Computed values

According to r2SCAN, aluminum gallium nitride (Al₅GaN₆) in P4/mmm has a calculated band gap of 3.37 eV.
At the HSE06@PBE level, rubidium lithium barium chloride (RbLiBa₂Cl₆) in P4/mmm (P = 3 GPa) shows a calculated smallest direct gap of 5.026 eV.
According to PBEsol, CuGaSe₂ (copper gallium diselenide) in I4̄2d (at the lattice parameters of CuInSe₂) has a mean distance to the nearest neighbour of 2.491 Å and a mean distance from the Ga site to its 4 nearest neighbours of 2.524 Å.
According to PBEsol, Ga₃PAs₂ in P3m1 (-3% strain along the [11̄00] axis, no transverse cell relaxation) has a hole mass (harmonic mean over directions) of 0.154 m_e, an energy relative to the unstrained cell of 9.345 meV/atom and a uniaxial stress, positive in tension of -4.489 GPa.
According to GW (G0W0@PBE), ordered RuGe₀.₂₅Si₀.₇₅ in R3 (+2% (0001) biaxial strain) (remark: doubtful: the step to a band edge, which was taken from another method's bands, may not hold here) has a calculated band gap of 0.26 eV.
At the BLYP level, TiWO5 in Amm2 (-1.6% uniaxial strain along [010]) shows a volume of 13.6 Å³ per atom.
When CsCaH3 (Pm-3m) is measured, a = 4.617 Å (powder diffraction). At the LDA level, CsCaH₃ (cesium calcium hydride) in Pm3̄m shows a lattice constant a of 4.469 Å, a density of 3.276 g/cm³, a mean distance to the nearest neighbour of 2.419 Å, a shortest distance from H to its first shell of neighbours of 2.234 Å and a longest distance from H to its first shell of neighbours of 2.234 Å.
According to PBE, TlSe (thallium monoselenide) in I4/mcm has a volume of 28.6 Å³ per atom.